First-principles data

formula	symmetry	case	functional	remark	result	experimental value
Ca3 La3 Sn4	Amm2, no. 38	yttrium atom occupying a lanthanum lattice site (YLa) (site 1 of 2), 1 in 9	HSE06	-	substitution energy 0.34 eV	-
LaPtBi	P63mc	-	MACE-MPA-0 (machine-learned potential)	-	volume 26.8 Å³/atom	-
Ag4 Au1 In1	C2/m, no. 12	(100) surface, 8.7 Å film	HSE06	doubtful: it includes the strain energy of another functional's geometry	surface energy 0.83 J/m2	-
Am1 Cl1 O1	P4/nmm, no. 129	(100) surface, 5.9 Å film	PBEsol+U	-	electron affinity 3.53 eV	-
Ni4 Sc3 Y1	R$\bar{3}$m, no. 166	(10$\bar{1}$0) surface, 3.8 Å film	GGA-PBEsol	-	density of states within about 0.2 eV of the Fermi level 0.799 states/eV per atom	-
ordered Sn$_{0.5}$Si$_{0.3}$Ge$_{0.2}$	Cm, no. 8	-	SevenNet-0 (machine-learned potential)	-	shear modulus (Hill average) 13.46 GPa; Young's modulus (Hill average) 36.96 GPa; highest zone-centre vibration of the computed cell 343.9 cm⁻¹; energy of mixing from SnGe and SnSi in the Cm structure 6.247 meV/atom; Poisson's ratio (Hill average) 0.373; Vickers hardness (empirical estimate) 2.032 GPa	-
AgAlSe2	P42/m	(101) surface, 17.2 Å film	HSEsol	-	theoretical smallest direct gap 3.512 eV	bulk AgAlSe2 (I-42d): band gap 2.7 eV (powder, diffuse reflectance)
Cu1 Hf1 N1 S1	R$\bar{3}$m, no. 166	(11$\bar{2}$0) surface, 9.0 Å film	TASK	-	ionization potential 4.90 eV	-